Al2O5Si [I4_1/amd, no. 141]
functional: HSE06
energy of formation: -3.1 eV/atom
experiment: Al2O5Si (sillimanite, Pnma): formation enthalpy -623.7 kcal/mol (291 K)

In2O4W [P-3m1, no. 164]
functional: r²SCAN
energy of formation: -1.6 eV/atom

LaSb4Y3 [Pm-3m, no. 221]
functional: r²SCAN
energy of formation: -1.4 eV/atom

Al6HfO18Sr7 [R-3, no. 148]
functional: r²SCAN
energy of formation: -3.2 eV/atom

Ba4FeO12Os2Sr [P4, no. 75]
functional: r2SCAN+U
energy of formation: -2.4 eV/atom

CaCoH6Mg [P4/nmm, no. 129]
functional: r²SCAN
energy of formation: -0.4 eV/atom

LiF [P63/mmc]
functional: r²SCAN
energy of formation: -3.1 eV/atom
experiment: LiF (rock-salt, Fm-3m): formation enthalpy -146.3 kcal/mol

Cs2Na3InO4 [P21/c]
functional: r²SCAN
energy of formation: -1.5 eV/atom

Ta3B2N [Cmmm]
functional: r²SCAN
energy of formation: -0.9 eV/atom

Al2GaZn [R3m, no. 160]
functional: r2SCAN+rVV10
energy of formation: 0.0 eV/atom

indium sesquiselenide [R3m, no. 160]
functional: r²SCAN
energy of formation: -0.7 eV/atom
experiment: formation enthalpy -0.5717 eV/atom (recommended value from an assessment of experiments)

MoNbV3Zr [R3m, no. 160]
functional: r²SCAN
energy of formation: -0.1 eV/atom

CsI2LuO12Pr2 [P-3, no. 147]
functional: r2SCAN0
energy of formation: -2.0 eV/atom

YIn11N12 [Cmc21]
functional: r2SCAN+rVV10
energy of formation: -0.3 eV/atom

BeCuSi [F-43m, no. 216]
functional: r²SCAN
energy of formation: 0.2 eV/atom

LaSb9As [P4/nmm]
functional: PBEsol
energy of formation: -0.2 eV/atom

B2LuMn3 [P6/mmm, no. 191]
functional: r²SCAN
energy of formation: -0.3 eV/atom

BiCu2Ga4 [I4/mmm, no. 139]
functional: PBEsol
energy of formation: 0.0 eV/atom

magnesium tin nitride [P2_1/c, no. 14]
functional: HSE06
energy of formation: -0.3 eV/atom

Co3BeSi4 [R-3m]
functional: r²SCAN
energy of formation: -0.4 eV/atom

WP [P63/mmc]
functional: r²SCAN
energy of formation: -0.3 eV/atom

Y5Ge3 [P63/mcm]
functional: r²SCAN
energy of formation: -0.9 eV/atom
experiment: formation enthalpy -718.4 kJ/mol (298.15 K)

cuprite red copper oxide
functional: r²SCAN
energy of formation: -0.5 eV/atom
experiment: formation enthalpy -0.584 eV/atom (298 K)

CaCu2NaSb2 [P4mm, no. 99]
functional: r2SCAN+rVV10
energy of formation: -0.5 eV/atom

LaRhAs [I41md]
functional: r²SCAN
energy of formation: -1.3 eV/atom

IO6Tl3 [R3, no. 146]
functional: r²SCAN
energy of formation: -0.6 eV/atom

SrZnO2 [Pnma]
functional: r2SCAN+rVV10
energy of formation: -2.4 eV/atom

CN2Nb4 [C2/m, no. 12]
functional: r²SCAN
energy of formation: -0.9 eV/atom

GeH4Si2 [P2_1/c, no. 14]
functional: r²SCAN
energy of formation: 0.0 eV/atom

CaGd2ThAs4 [Cmmm]
functional: r2SCAN+rVV10
energy of formation: -1.7 eV/atom

ReAlSi [P4/nmm]
functional: r2SCAN+rVV10
energy of formation: -0.5 eV/atom

Au2Ca [Fd-3m, no. 227]
functional: r²SCAN
energy of formation: -0.6 eV/atom